DFT results

formula, space group, system, method, remark, result, experiment
Sr2PdO3, "Immm, no. 71", "biaxial ε∥ = +1.5%, (100) plane", PBE, -, unit-cell edge length a 3.553 Å; unit-cell parameter b 4.093 Å; lattice parameter c 13.08 Å; calculated density 5.755 g/cm3; average nearest-neighbor distance 2.222 Å; shortest O–X distance (X in the first shell) 2.047 Å, "Sr2PdO3 (Immm): a = 3.531 Å (295 K, powder X-ray diffraction, on the paper's own axes); unstrained Sr2PdO3 (Immm): density 6.06 g/cm³ (X-ray density, X-ray powder diffraction)"
PbS, "Cmcm, no. 63", -, rev-vdW-DF2, -, unit-cell edge length a 4.137 Å; unit-cell parameter b 11.73 Å; lattice parameter c 4.289 Å; calculated density 7.637 g/cm3; average nearest-neighbor distance 2.712 Å, "PbS (cubic, Fm-3m): density 7.5 g/cm³"
ordered Sn0.25Si0.75O2, "P2/m, no. 10", -, PBEsol, -, "unit-cell edge length a 4.310 Å; unit-cell parameter b 2.817 Å; lattice parameter c 8.775 Å; calculated density 5.160 g/cm3; average nearest-neighbor distance 1.812 Å; ∠(a, c) of the conventional cell 90.30 deg", -
PtPdNi2Si4, Pm, +0.8% biaxial strain in the (010) plane, PBEsol, -, unit-cell edge length a 5.385 Å; unit-cell parameter b 3.392 Å; lattice parameter c 5.834 Å; calculated density 8.277 g/cm3; average nearest-neighbor distance 2.325 Å; shortest Si–X distance (X in the first shell) 2.300 Å, -
TaNb2Ni3, "Pmma, no. 51", -, PBE, -, unit-cell edge length a 13.27 Å; unit-cell parameter b 2.762 Å; lattice parameter c 4.707 Å, -
Be2MnScSi2, "P-3m1, no. 164", 4 GPa, PBEsol, -, unit-cell edge length a 3.806 Å; lattice parameter c 5.525 Å; calculated density 4.170 g/cm3; average nearest-neighbor distance 2.332 Å; mean distance between the manganese site and the 12 closest atoms 2.481 Å, -
CaMn3Pt4O12, "Immm, no. 71", -, PBE+U, -, unit-cell edge length a 7.708 Å; unit-cell parameter b 7.745 Å; lattice parameter c 7.750 Å, -
PbPdS2, Imma, at 2 GPa, r²SCAN, -, unit-cell edge length a 6.485 Å; unit-cell parameter b 11.66 Å; lattice parameter c 4.531 Å; calculated density 7.323 g/cm3; average nearest-neighbor distance 2.453 Å; shortest Pd–X distance (X in the first shell) 2.330 Å, -
CsPbBr2I, "Amm2, no. 38", uniaxially strained by +1.5% along [100], PBEsol, -, unit-cell edge length a 6.171 Å; unit-cell parameter b 11.70 Å; lattice parameter c 12.21 Å; calculated density 4.723 g/cm3; average nearest-neighbor distance 3.137 Å; shortest I–X distance (X in the first shell) 3.102 Å, -
BiSbTe3, "Pmc21, no. 26", -, PBE, -, unit-cell edge length a 4.345 Å; unit-cell parameter b 12.10 Å; lattice parameter c 14.05 Å; calculated density 6.418 g/cm3; average nearest-neighbor distance 2.955 Å, -
SrHfNi2Sb2, "R3m, no. 160", uniaxially strained by +1% along [1-100], PBEsol, -, unit-cell edge length a 4.353 Å; lattice parameter c 23.69 Å; calculated density 8.084 g/cm3; average nearest-neighbor distance 2.590 Å; shortest Ni–X distance (X in the first shell) 2.376 Å; longest Ni bond length in the first coordination shell 2.682 Å, -
ZrSiC2, "Cm, no. 8", 3 GPa, PBE, -, unit-cell edge length a 27.06 Å; unit-cell parameter b 3.230 Å; lattice parameter c 5.528 Å; calculated density 4.927 g/cm3; average nearest-neighbor distance 1.986 Å; shortest Si–X distance (X in the first shell) 1.798 Å, -
BiSbSTe2, R3m, -1.2% biaxial strain in the (0001) plane, PBE+D3(BJ), -, unit-cell edge length a 4.147 Å; lattice parameter c 29.30 Å; calculated density 7.057 g/cm3; average nearest-neighbor distance 2.916 Å; shortest Bi–X distance (X in the first shell) 3.017 Å; longest Bi bond length in the first coordination shell 3.271 Å, -
HfTiNbN3, P-3m1, +3% uniaxial strain along [0001], r²SCAN, -, unit-cell edge length a 3.081 Å; lattice parameter c 15.65 Å; calculated density 9.328 g/cm3; average nearest-neighbor distance 2.185 Å; shortest N–X distance (X in the first shell) 2.116 Å; longest N bond length in the first coordination shell 2.248 Å, -
TiNb6N7, "R-3m, no. 166", -, PBEsol, -, unit-cell edge length a 3.064 Å; lattice parameter c 53.34 Å; calculated density 8.078 g/cm3; average nearest-neighbor distance 2.171 Å, -
Gd3AlC, Pm-3m, -, PBE, -, unit-cell edge length a 4.938 Å; calculated density 7.044 g/cm3; average nearest-neighbor distance 2.674 Å, -
orthorhombic NiGe, -, -, PBEsol, -, unit-cell edge length a 5.297 Å; unit-cell parameter b 3.460 Å; lattice parameter c 5.725 Å; calculated density 8.312 g/cm3; average nearest-neighbor distance 2.324 Å; shortest Ni–X distance (X in the first shell) 2.324 Å, "a = 5.4, b = 3.45, c = 5.85 Å (powder, X-ray diffraction, on the paper's own axes)"
Ni3SiC, "Cmcm, no. 63", -, PBE, -, unit-cell edge length a 2.739 Å; unit-cell parameter b 9.875 Å; lattice parameter c 7.521 Å, -
ThCr2Si2-type SrPd2Sb2, -, "biaxial ε∥ = +1.5%, (001) plane", PBEsol, -, unit-cell edge length a 4.683 Å; lattice parameter c 10.72 Å; calculated density 7.687 g/cm3; average nearest-neighbor distance 2.832 Å; shortest Sr–X distance (X in the first shell) 3.558 Å; longest Sr bond length in the first coordination shell 3.922 Å, "unstrained SrPd2Sb2 (high-temperature form, ThCr2Si2 type, I4/mmm): a = 4.588, c = 10.737 Å"
TlGaSeTe, "P-6m2, no. 187", 1 GPa, PBE+D3(BJ), -, unit-cell edge length a 4.057 Å; lattice parameter c 16.43 Å; calculated density 6.816 g/cm3; average nearest-neighbor distance 2.671 Å; mean distance between the thallium site and the 4 closest atoms 2.845 Å, -
CaScNH2, "P-6m2, no. 187", -, PBE+D3(BJ), -, unit-cell edge length a 3.477 Å; lattice parameter c 8.602 Å; calculated density 1.863 g/cm3; average nearest-neighbor distance 2.175 Å, -
La2Ru3Fe3Si4, "P2/m, no. 10", uniaxially strained by -1.5% along [010], PBEsol, -, unit-cell edge length a 5.322 Å; unit-cell parameter b 7.103 Å; lattice parameter c 5.461 Å; calculated density 7.790 g/cm3; average nearest-neighbor distance 2.472 Å; shortest La–X distance (X in the first shell) 3.147 Å, -
InGa3SeS3, P3m1, -0.8% biaxial strain in the (0001) plane, PBE+D3(BJ), -, unit-cell edge length a 3.669 Å; lattice parameter c 15.84 Å; calculated density 4.486 g/cm3; average nearest-neighbor distance 2.417 Å; shortest S–X distance (X in the first shell) 2.362 Å; longest S bond length in the first coordination shell 2.490 Å, -
α-Ga, -, "biaxial ε∥ = -1%, (100) plane", PBEsol, "doubtful: the k-mesh, or the interpolation on it, may be too coarse", unit-cell edge length a 4.588 Å; calculated density 6.029 g/cm3; average nearest-neighbor distance 2.479 Å; shortest Ga–X distance (X in the first shell) 2.479 Å; longest Ga bond length in the first coordination shell 2.802 Å; lattice strain Δd/d0 of the (100) planes 0.884 %, "Ga (Cmce): a = 4.523, b = 7.661, c = 4.524 Å (diffraction, on the paper's own axes); unstrained Ga (face-centred orthorhombic, Cmce): density 5.91 g/cm³ (293 K)"